Computed values

| compound | symmetry | theory | V/N [Å3/atom] | lab value |
|---|---|---|---|---|
| IrBe | P-6m2 | r²SCAN | 11.4 | - |
| triclinic Ba2 Sb4 Si1 | P-1 | r²SCAN | 34.5 | - |
| tetragonal Cu1 Pd5 Zn3 | I4mm | r²SCAN | 13.9 | - |
| delafossite silver aluminium oxide | R-3m | HSE | 11.0 | AgAlO2 (P63/mmc): volume = 11.09 Å³/atom (diffraction) |
| monoclinic Cs2 O1 Te2 | Cc | r2SCAN+rVV10 | 40.8 | - |
| CsRbMgGeTe4 | I222 | r2SCAN+rVV10 | 36.2 | - |
| trigonal Hf1 Mo5 Nb6 | P3m1 | r²SCAN | 17.1 | - |
| rock-salt cadmium monosulfide | Fm-3m | HSE | 20.3 | CdS (F-43m): volume = 24.81 Å³/atom (diffraction) |